Within DFT-r2SCAN, Y3Ru3Ga (Cmcm) is found to have a lowest principal value of ρ_e-ph at room temperature from r2SCAN with any correction for spin-orbit interaction of 66.14 uOhm cm.
Within DFT-r2SCAN, Ho4CSe3 (Cmmm) is found to have a mass density of 8.73 g/cm^3, an energy relative to competing phases of 0 meV per atom and a DOS at the Fermi level of 0.27 per eV per atom.
K6NaCaSc(CN2)6 (P2/m) was studied in DFT-r2SCAN, where its cell volume per atom equals 15 Å³/atom.
Within DFT-HSE06, LiCaN (Pna21) is found to have a calculated E_gap of 2.7 eV.
aurostibite (gold diantimonide) was studied in r2SCAN+rVV10, where its cell volume per atom equals 25 Å³/atom. Experimentally, it has a volume of 24.60 Å³/atom (diffraction).
Ca5Pb3Zr8O24 (Pmc21) was studied in DFT-r2SCAN, where its net spin moment equals 0.0 μB per atom.
GaSbSe (Pnma) was studied in DFT-HSE06, where its calculated smallest direct gap equals 1.38 eV.
Within DFT-r2SCAN, the (110) Tl2Sb2O(PO4)2 surface (P-1) is found to have a surface formation energy of 0.1 J/m2.